- MnSeF (space group P3m1, No. 156): rev-vdW-DF2 net magnetic moment μ 1.3 μ_B/atom
- Ag2RhCl6 (space group R-3, No. 148), neutral O at an interstitial site, 36-atom simulation cell, with respect to the elemental phases: rVV10 formation enthalpy 2.2 eV
- TiCo (space group Immm, No. 71): PBEsol V/N 13 Å^3/atom
- ZrAuGe2 (space group P4/nmm), Al substituting for Ge (next to 4 Ge and 4 Zr), 1 in 16: HSE12s DOS near E_F (about ±0.4 eV) 0.371 states/eV per atom
- CoCu2Al4(11-20) (space group R-3m, No. 166), 4.1 Å slab: EAM (force field) surface formation energy 1.5 J m-2
- tantalum triselenide (TaSe3) (space group P21/m, No. 11), substitutional Pt impurity at the Ta site (site 2 of 2), substitution level 1/8: rVV10 energy of substitution 2.8 eV
- GeTe (space group C2/m): rVV10 V/N 32 Å^3/atom; vs measured: GeTe (Fm-3m): volume 26.81 Å³/atom (diffraction)
- ZrMoN2 (space group R-3, No. 148), neutral missing Mo atom (site 1 of 2), periodic cell with 48 atoms: r2SCAN DOS near E_F (about ±0.4 eV) 0.312 states/eV per atom
- In3Al2PSb4 (space group Cm, No. 8): r2SCAN formation energy from the elements -0.3 eV atom⁻¹
- ordered In0.5Ga0.5As (space group R3, No. 146), neutral missing As atom (site 1 of 4), periodic cell with 32 atoms: HSE03 (remark: doubtful) M_tot per cell 0.250 μB, largest on-site spin moment 0.019 μB
- Nb2CoSi2(100) (space group C2/m, No. 12), 8.4 Å slab: PET-OMat-S (machine-learned potential) surface formation energy 2.4 J m-2
- La4Zn2In (space group R-3m, No. 166): r2SCAN+SOC DOS near E_F (about ±0.2 eV) 1.003 states/eV per atom
- CuAl5 (space group P-6m2, No. 187), neutral missing Al atom (site 3 of 3), periodic cell with 24 atoms: r2SCAN avg. 1NN radial relaxation around the defect (+ outward, − inward) -0.025 Å, maximum change in position of a host atom 0.063 Å
- LaPd8In2 (space group P-1), (010) surface, 6.2 Å film: AM05 work function Φ 4.4 eV
- Fe6Ga(0001) (space group R-3m, No. 166), 11.4 Å slab: r2SCAN work function Φ 3.7 eV
- Hf5Te4 (space group I4/m), Na substituting for Hf (12-fold site), 1 in 15: HSE06 DOS near E_F (about ±0.4 eV) 0.431 states/eV per atom
- BaSrMg5Ag5 (space group Pmmm, No. 47): BEEF-vdW formation energy from the elements -0.2 eV atom⁻¹
- Sr4SnO6 (space group R-3c): MACE-MPA-0 (machine-learned potential) bulk modulus K 89 GPa
- Au2AgZn (space group P4/mmm), (110) surface, 6.3 Å film: HSE12s (remark: doubtful) DOS near E_F (about ±0.2 eV) 0.225 states/eV per atom
- A15 Ta3Sn, substitutional Lu impurity at the Sn site, substitution level 1/8: r2SCAN cell parameter a 5.303 Å, average bond length at the dopant site (12 nearest neighbors) 2.990 Å, ΔV/V (per-atom volumes) 0.599 %
- tetragonal perovskite SRO (space group I4/mcm, No. 140): PBEsol DOS near E_F (about ±0.4 eV) 0.581 states/eV per atom, spin polarization P close to the Fermi level -15.88 %, largest on-site spin moment 0.833 μB; vs measured: SrRuO3 (perovskite, Pnma): ordered moment 1.4 μB (for Ru, neutron diffraction)
- TiTa8 (space group I4/mmm), (100) surface, 14.7 Å film: HSE06 work function Φ 3.8 eV
- SrYSe2F(100) (space group P4/nmm, No. 129), 8.1 Å slab: r2SCAN valence band maximum below the vacuum level 4.9 eV
- LaCoSb2(100) (space group P4/nmm, No. 129), 8.7 Å slab: PBEsol net magnetic moment μ 0.1 μ_B/atom
- hafnium digermanide (HfGe2) (space group P6222, No. 180), (0001)-oriented surface, 21.0 Å slab: LDA DOS near E_F (about ±0.2 eV) 0.460 states/eV per atom
- Pb8S3SeTe4 (space group R-3m, No. 166), neutral Se-on-S antisite defect, periodic cell with 32 atoms: HLE16 calculated largest energy gap near the Fermi level 1.511 eV, calculated HOMO-LUMO energy gap ΔE_HL 1.511 eV
- MAX-phase Zr2InN: MS0 DOS near E_F (about ±0.4 eV) 0.383 states/eV per atom
- YScAgIn (space group F-43m, No. 216): vdW-DF3-opt1 DOS near E_F (about ±0.4 eV) 0.881 states/eV per atom
- Ga5N2P2As(100) (space group Imm2, No. 44), 5.5 Å slab: GAM valence band maximum below the vacuum level 4.7 eV
- TaWGe2Si2 (space group P4/mmm), neutral Ge-on-W antisite, 24-atom cell, from the pure elements: PBEsol formation enthalpy 4.1 eV
- B11 TiAg: HSEsol DOS near E_F (about ±0.4 eV) 0.338 states/eV per atom
- BaCd(110) (space group Pm-3m, No. 221), 8.8 Å slab: r2SCAN surface formation energy 0.5 J m-2